Simulation summary

orthorhombic Ba2 O6 Ti1 Zr1 in Pmm2, No. 25, +1.6% uniaxial strain along [100] / PBEsol / computed minimum direct band gap: 2.679 eV
tetragonal Cl4 I1 Rb5 in P4/mmm, No. 123, at 1.5 GPa / RPBE / computed minimum direct band gap: 4.463 eV
tetragonal Al1 La1 O3 in I4/mcm, No. 140 / PBE / computed minimum direct band gap: 3.679 eV [measured: Al1 La1 O3 (perovskite, R-3c): band gap 5.6 eV]
hexagonal Mo3 S8 W1 in P-6m2, No. 187, -1% biaxial strain in the (0001) plane / HSE06@PBE / computed minimum direct band gap: 2.293 eV
trigonal Ga1 In3 S2 Se2 in P3m1, No. 156, -1.5% biaxial strain in the (0001) plane / r2SCAN / computed minimum direct band gap: 1.189 eV
α-cristobalite SiO2 in P41212, +2% biaxial strain in the (100) plane, other dimensions held / MS2 / computed minimum direct band gap: 5.920 eV [measured: unstrained SiO2 (P42/mnm): optical gap 8.75 eV (single crystal, 290 K, optical absorption threshold)]
orthorhombic Nb1 O3 Rb1 in Amm2, No. 38, on the lattice of KNbO3 / GW (G0W0 from PBE) / computed minimum direct band gap: 3.816 eV
orthorhombic Al3 As1 Sb2 in Imm2, No. 44, +0.8% biaxial strain in the (001) plane / HSE06@PBE / computed minimum direct band gap: 1.720 eV